At the DFT-r2SCAN level, the (001) surface of Ca2PbZrO6 (P-1) shows a valence band maximum below the vacuum level of 4.53 eV.

At the DFT-r2SCAN level, the (010) face of Li3GdI6 (C2/m, no. 12) shows a valence band maximum below the vacuum level of 6.56 eV.

According to r2SCAN+rVV10, the (001) face of HgV2O6 (mercury(II) metavanadate) (Pbca, no. 61) has a valence band maximum below the vacuum level of 7.86 eV.

At the DFT-r2SCAN level, the (100) face of NaLaTi2O6 (sodium lanthanum titanate) (Pmc2_1, no. 26) shows a valence band maximum below the vacuum level of 5.68 eV.

According to DFT-r2SCAN, the (001) face of CaCu2TiO4 (P2/c, no. 13) has a valence band maximum below the vacuum level of 4.36 eV.

At the DFT-r2SCAN level, the (10-10) face of LuCuO2 (P6_3/mmc, no. 194) shows a valence band maximum below the vacuum level of 4.88 eV.

According to r2SCAN+rVV10, the (11-20) face of RbNbTe2 (P6_3/mmc, no. 194) has a valence band maximum below the vacuum level of 3.40 eV.

According to r2SCAN+rVV10, the (100) surface of Na2CuSb (Cmcm) has a valence band maximum below the vacuum level of 2.56 eV.

According to DFT-r2SCAN, the (100) face of CoAlGeO5 (P-1, no. 2) (ISPIN = 1) has a valence band maximum below the vacuum level of 6.03 eV.

At the DFT-r2SCAN level, the (11-20) face of NiAs-type beryllium selenide shows a valence band maximum below the vacuum level of 5.92 eV.

At the r2SCAN+rVV10 level, the (001) face of AgTaS3 (Cmcm, no. 63) shows a valence band maximum below the vacuum level of 5.65 eV.

At the DFT-r2SCAN level, the (001) face of Lu2BiO3Cl3 (P2_1/m, no. 11) shows a valence band maximum below the vacuum level of 7.80 eV.

According to r2SCAN+U, the (001) face of ordered Cs0.5Li0.5CuSi2O6 (C2/m, no. 12) has a valence band maximum below the vacuum level of 3.58 eV.

According to r2SCAN+rVV10, the (100) face of Na6Bi2O (C2/m, no. 12) has a valence band maximum below the vacuum level of 3.25 eV.

At the r2SCAN+rVV10 level, the (001) face of LiCa2ICl3F (P-1, no. 2) shows a valence band maximum below the vacuum level of 7.39 eV.

At the DFT-r2SCAN level, the (12-1) face of ScInAl2O6 (P2_1/m, no. 11) shows a valence band maximum below the vacuum level of 6.80 eV.

According to DFT-r2SCAN, the (001) face of Ba2O(O2) (Pbcn, no. 60) has a valence band maximum below the vacuum level of 2.64 eV.

At the DFT-r2SCAN level, the (21-1) face of La2AlRuO6 (P2_1/c, no. 14) shows a valence band maximum below the vacuum level of 4.32 eV.

Experiment gives Fe2O3 (hematite (alpha, corundum type), R-3c) an ionisation energy of 6.6 eV (film, photoelectron spectroscopy). At the DFT-r2SCAN level, the (01-12) face of hematite (ferric oxide) shows a valence band maximum below the vacuum level of 5.74 eV.

According to DFT-r2SCAN, the (001) face of KTaP2 (I-42d, no. 122) has a valence band maximum below the vacuum level of 3.77 eV.

At the DFT-r2SCAN level, the (100) face of Mg3V2O8 (magnesium orthovanadate) (P4_332, no. 212) shows a valence band maximum below the vacuum level of 6.70 eV.

At the DFT-r2SCAN level, the (111) face of BiSc3O6 (Ia-3, no. 206) shows a valence band maximum below the vacuum level of 5.06 eV.

According to r2SCAN+rVV10, the (001) face of CsDyTe4 (P4/nbm, no. 125) (remark: 4f levels left out) has a valence band maximum below the vacuum level of 1.10 eV.

At the DFT-r2SCAN level, the (10-10) face of CaSe (calcium selenide) (P6_3/mmc, no. 194) shows a valence band maximum below the vacuum level of 4.10 eV.

According to DFT-r2SCAN, the (103) surface of La2CoO4 (I4/mmm) has a valence band maximum below the vacuum level of 4.56 eV.

At the DFT-r2SCAN level, the (110) surface of LaYN2 (Pna21) shows a valence band maximum below the vacuum level of 2.60 eV.

At the DFT-r2SCAN level, the (103) face of Ba2Sr3O(O2)4 (C2, no. 5) shows a valence band maximum below the vacuum level of 4.60 eV.

At the DFT-r2SCAN level, the (010) face of EuB2O4 (europium(II) metaborate) (P2_1/c, no. 14) shows a valence band maximum below the vacuum level of 2.13 eV.

At the DFT-r2SCAN level, the (0001) face of Li8HfO6 (R-3, no. 148) shows a valence band maximum below the vacuum level of 4.01 eV.

According to DFT-r2SCAN, the (20-21) surface of Cu2S (P-31c) has a valence band maximum below the vacuum level of 4.85 eV.

In the lab, GaAs (F-43m) shows an ionisation energy of 5.5 eV (photoemission threshold). According to DFT-r2SCAN, the (11-20) face of 6H-gallium arsenide has a valence band maximum below the vacuum level of 5.25 eV.

According to DFT-r2SCAN, the (111) face of Tl3YO6 (Ia-3, no. 206) has a valence band maximum below the vacuum level of 6.18 eV.